ZnCl2·3H2O (P-1): calculated and measured properties

Volume. Calculations give 11.76 Å³/atom with r²SCAN+rVV10. Measurements give 12.25 Å³/atom (208 K, diffraction), 12.12 Å³/atom (100 K, diffraction) and 12.34 Å³/atom (254 K, diffraction).